Calculated properties

Crystal  Space group  System  Theory  Remark  Highest zone-center phonon [cm-1]  expt.
Cr3 Mn1 Ta2  No. 166  constrained to the Ta$_2$V$_3$Mn lattice  HSE06  without LO-TO splitting  340  -
ScRhCu2  I4/mmm  -  PBEsol  without LO-TO splitting  261  -
MoSnS2Te2  C2  -  PET-OMat-S (machine-learned potential)  without LO-TO splitting  455  -
Hf1 Pt1 S6 Zr1  No. 156  -  r2SCAN+rVV10  without LO-TO splitting  359  -
Se2 Ta1  No. 166  biaxially strained by +3% in the (0001) plane, cell otherwise fixed  rVV10  without LO-TO splitting  236  -
wurtzite CdSe  -  pressure: 2 GPa  PBEsol  without LO-TO splitting  196  -
O1 Sc2  No. 186  -  r2SCAN  without LO-TO splitting  416  -
Ni2 Si1 Ti2  No. 71  -  PET-OMat-S (machine-learned potential)  without LO-TO splitting  450  -
C1 Ge1 Si2  No. 160  -  PBEsol  without LO-TO splitting  752  -
BaSrSbCl  R3m  -  PET-MAD-S 1.6 (machine-learned potential)  without LO-TO splitting  137  -
Nb4 Ni1  No. 69  -  SevenNet-l3i5 (machine-learned potential)  doubtful: it relaxed to a cell whose proportions differ from the given one's by over 8%; without LO-TO splitting  182  -
KF  Fm-3m  +0.8% biaxial strain in the (111) plane  r2SCAN  without LO-TO splitting  194  unstrained KF (Fm-3m): highest zone-centre phonon 185.8 cm⁻¹
B2 O6 Sn1 Ti1  No. 148  -0.8% biaxial strain parallel to (11$\bar{2}$0)  PBEsol  without LO-TO splitting  1218  -
Ga2 S3 Sb2 Se2 Te1  No. 1  -  HSE06  without LO-TO splitting  356  -
Au4 Hf1  No. 87  -  HSE06  without LO-TO splitting  139  -
Cs2 Li2 O4 Th1  No. 12  -  r2SCAN  without LO-TO splitting  560  -
Ca4TeSeF4  Cmmm  +2% biaxial strain in the (001) plane  PBEsol  without LO-TO splitting  372  -
Br1 Li10 N3  No. 187  +2% biaxial strain parallel to (0001)  PBEsol  without LO-TO splitting  717  -
C1 Cl1 F3  No. 36  pressure: 6 GPa  MACE-MPA-0+D3(BJ) (machine-learned potential)  without LO-TO splitting  1073  -
Au1 Ca1 Si1 Zn2  No. 107  ε_[100] = -3.6%, uniaxial  LDA  without LO-TO splitting  364  -
PbGeSi6  Cm  -  r2SCAN  without LO-TO splitting  476  -
CaScZn4  Pmmm  -  vdW-DF2  without LO-TO splitting  209  -
Co2 Si2 Ta1 Ti1  No. 38  -2.4% biaxial strain parallel to (010)  PBEsol  without LO-TO splitting  430  -
H5 In1 K2  No. 123  -  HSE06  without LO-TO splitting  1401  -